Ni4SbPAs2 (Pmm2), (2,2) superlattice | PET-OMat-S (machine-learned potential) | mean atomic volume: 14.8 Å³ per atom
PtAu (Cmme), 2 + 2 superlattice | PBE | mean atomic volume: 17.0 Å³ per atom
HfSnCl8 (hafnium tin chloride) (P2), (1,1) superlattice | PBE+D3(BJ) | mean atomic volume: 27.4 Å³ per atom
YTaSiGe (Pmc2_1), (1,1) superlattice | MACE-MPA-0 (machine-learned potential) | mean atomic volume: 18.5 Å³ per atom
KGeSb (P6_3mc) | LDA | mean atomic volume: 30.3 Å³ per atom
anatase TiO2 (I41/amd) | LDA | mean atomic volume: 11.0 Å³ per atom; vs experimental value: volume = 11.37 Å³/atom (298 K, diffraction)
HgZnS2 (mercury zinc sulfide) (R3m) | LDA | mean atomic volume: 21.4 Å³ per atom
antiperovskite Y3AlC | PBEsol | mean atomic volume: 22.6 Å³ per atom
Ta2NbCN2 (Amm2) | r2SCAN | mean atomic volume: 11.7 Å³ per atom
InAlAs2 (indium aluminum arsenide) (P3m1) | MACE-MPA-0 (machine-learned potential) | mean atomic volume: 26.4 Å³ per atom
SrZnNF (P4/nmm) | PBE | mean atomic volume: 14.7 Å³ per atom
wurtzite gallium nitride | SevenNet-0+D3(BJ) (machine-learned potential) | mean atomic volume: 11.5 Å³ per atom; vs experimental value: volume = 11.52 Å³/atom (diffraction)
ZrTiNbN3 (zirconium titanium niobium nitride) (P3m1) | PBEsol | mean atomic volume: 10.5 Å³ per atom
Pb3CdSe4 (lead cadmium selenide) (C2/m) | PBEsol | mean atomic volume: 26.8 Å³ per atom
intermetallic NbW3 (R-3m) | PET-OMat-S (machine-learned potential) | mean atomic volume: 16.6 Å³ per atom
Ti4CN3 (Cmmm) | MACE-MPA-0 (machine-learned potential) | mean atomic volume: 9.6 Å³ per atom
LaCeCl6 (P-6) | PBE | mean atomic volume: 27.0 Å³ per atom
Fe2TeSeS2 (Pm), (1,1) superlattice | PBEsol | mean atomic volume: 15.6 Å³ per atom
C15 HfFe2 (Fd-3m) | PBE | mean atomic volume: 14.2 Å³ per atom
Ni3SeS (P3), (3,3) superlattice | PBEsol | mean atomic volume: 13.7 Å³ per atom
ZnCdSeTe (P3m1), 4 + 4 superlattice | Stillinger-Weber (force field) | mean atomic volume: 28.0 Å³ per atom
CsK3Cd2Hg2Sb4 (P2/m), 2 + 2 superlattice | PET-MAD-S 1.6+D3(BJ) (machine-learned potential) | mean atomic volume: 34.8 Å³ per atom
hcp ruthenium | PET-OMat-S (machine-learned potential) | mean atomic volume: 13.8 Å³ per atom; vs experimental value: volume = 13.55 Å³/atom (diffraction)
Sn2SiGeC4 (P-4m2), (2,2) superlattice | PET-MAD-S 1.6 (machine-learned potential) | mean atomic volume: 13.5 Å³ per atom
In2Ga4AsPSb4 (P3m1), (2,2) superlattice | PBE+D3 | mean atomic volume: 29.1 Å³ per atom
half-Heusler MgCuSb (F-43m) | PBEsol | mean atomic volume: 19.5 Å³ per atom; vs experimental value: volume = 19.55 Å³/atom (diffraction)
ZrSiN2O (Cc) | WC | mean atomic volume: 15.4 Å³ per atom
cubic perovskite cesium cadmium bromide (Pm-3m) | PET-OMAD-S (machine-learned potential) | mean atomic volume: 33.0 Å³ per atom; vs experimental value: volume = 30.28 Å³/atom (diffraction)
hcp lithium metal (P6_3/mmc) | PBEsol | mean atomic volume: 20.1 Å³ per atom; vs experimental value: volume = 21.34 Å³/atom (78 K, diffraction)
K2TaNbO6 (R3m) | PBE | mean atomic volume: 13.2 Å³ per atom
Cd3STeSe (Pmm2), 1 + 1 superlattice | PBEsol | mean atomic volume: 28.9 Å³ per atom
γ-MoNi3 | AM05 | mean atomic volume: 11.3 Å³ per atom; vs experimental value: volume = 11.90 Å³/atom (diffraction)